Formula & Symmetry & Case & Theory & Result & measured \\
\hline
Ti(SO4)(OH)2 & P21/c & - & HSE06 & theoretical direct band gap 4.76 eV & - \\
LiSi2N3 & Cmc21 & - & LDA & shear modulus G 124 GPa; Young's modulus E 298 GPa & - \\
Ni2TlPb2Bi4 & Pmn21 & - & r2SCAN & cell volume per atom 29.3 Å^3/atom & - \\
monoclinic Sb2O3 & P21/c & - & r2SCAN & incompressibility 17 GPa & Sb2O3 (orthorhombic beta (valentinite), Pccn): bulk modulus 40 GPa (powder, 300 K, synchrotron XRD in diamond anvil cell) \\
tetragonal Al3F11 & I41/amd & - & r2SCAN & density 2.85 g/cm^3; E_compound − E_competing phases 15 meV atom⁻¹; cohesive energy 4.75 eV/atom & - \\
tetragonal Pt2OS & P-4m2 & - & HSEsol & theoretical direct band gap 1.48 eV; theoretical band gap in the presence of spin-orbit coupling 1.02 eV; density 12.14 g/cm^3; E_compound − E_competing phases 75 meV atom⁻¹ & - \\
kesterite Cu2ZnSiS4 & I-4 & - & r2SCAN & shear modulus G 39 GPa; Young's modulus E 101 GPa & - \\
monoclinic Na3CaBiO5(151) surface & C2/m & against: water & band alignment in G0W0 (on r²SCAN's bands) & quasiparticle ionisation energy (IE) from G_0W_0 6.58 eV; depth of the G0W0 quasiparticle conduction band edge below the vacuum level 2.93 eV; height of the G0W0 conduction band minimum above the proton reduction level at pH 7 1.10 eV; O₂/H₂O redox energy at pH 7 relative to the G0W0 quasiparticle VBM 1.32 eV; lesser of the water reduction and oxidation margins at pH 7 from G_0W_0 band edges of the most stable face 1.10 eV & - \\
orthorhombic SrNb2Se4 & Pbcm & - & r²SCAN+rVV10 & cell volume per atom 23.8 Å^3/atom & - \\
cubic BaVO3 & Pm-3m & - & r2SCAN & ΔEf -2.96 eV/atom & - \\
monoclinic Cu2Ti5O12 & P2/c & - & r²SCAN+U+rVV10 & density 4.40 g/cm^3; E_compound − E_competing phases 64 meV atom⁻¹ & - \\
cubic Hf2GeN4 & Fd-3m & - & PBEsol & cell volume per atom 12.1 Å^3/atom & - \\
trigonal Ir5Sn4I2 & P-3m1 & - & r2SCAN & density 11.19 g/cm^3; E_compound − E_competing phases 175 meV atom⁻¹; cohesive energy 4.73 eV/atom; density of states at the Fermi level 0.69 per eV per atom & - \\
triclinic Ca2Y2HfSi3O13 & P-1 & - & G0W0@r²SCAN & theoretical QP gap at the G0W0 level 7.71 eV & - \\
hexagonal NiCu2Sn3 & P63/mmc & - & LDA & density 8.77 g/cm^3; E_compound − E_competing phases 2 meV atom⁻¹; density of states at the Fermi level 0.33 per eV per atom & - \\
rhombohedral GaTaO3 & R3m & - & HSE06 & theoretical electronic band gap 2.16 eV & - \\
ZnNiB2O5 & P-1 & - & HSE06 & theoretical electronic band gap 5.50 eV & - \\
rhombohedral perovskite LaNiO3(11-20) surface & - & - & r2SCAN & workfunction 5.71 eV & - \\
tetragonal Ba3SrAg8Si4S16 & P-42m & - & DD-RSH-CAM with spin-orbit coupling & theoretical electronic band gap 2.51 eV & - \\
La3BC2N & Cmcm & (201) surface & r2SCAN & surface energy 0.95 J/m² & - \\
monoclinic B5C2N5 & P2/c & - & r2SCAN & cell volume per atom 9.4 Å^3/atom & - \\
rhombohedral Ba2SeS(10-14) surface & R-3m & - & HSE06, as a correction to r²SCAN & HSE06 E_vac − E_VBM at the most stable surface 4.87 eV; EA (HSE06) 1.96 eV & - \\
tetragonal Mg26O25 & P4/mmm & - & r2SCAN & incompressibility 155 GPa & - \\
rhombohedral PdPt3Sc4O14 & R-3m & temperature: 1600 & PET-MAD, by classical dynamics & linear thermal expansivity α averaged over 300–1600 K in MD with a foundation potential 10.7 ppm/°C & - \\
trigonal Nb5S8 & P312 & - & r²SCAN+rVV10 & theoretical electronic band gap 0.00 eV & - \\
orthorhombic LiMg2Te2I & Cmc21 & - & r²SCAN+rVV10 & magnetization M 0.00 μB/atom & - \\
PtZnSn & F-43m & interstitial H & r2SCAN & E_bind (single H interstitial) -0.62 eV; volume change on inserting one H atom 4.5 Å³; total magnetic moment of the cell with one extra H atom relative to the pristine cell 0.00 Bohr magnetons & - \\
orthorhombic CsLa3SnTe3 & Pmmn & - & r²SCAN+rVV10 & ΔEf -1.58 eV/atom & - \\
sinhalite (MgAlBO4) & - & - & r2SCAN & cell volume per atom 8.7 Å^3/atom & volume 8.66 Å³/atom (diffraction) \\
orthorhombic HfWO4 & Cmmm & element: O & r²SCAN+U & formation energy of a surface O vacancy 4.85 eV & - \\
tetragonal ThZrBi & P4/nmm & - & RPA on RPBE's orbitals, for r²SCAN+rVV10's lowest face & surface energy in the random phase approximation 1.33 J/m² & - \\
cubic Ba26TmO26N & Fm-3m & - & r²SCAN0 & cell volume per atom 20.7 Å^3/atom & - \\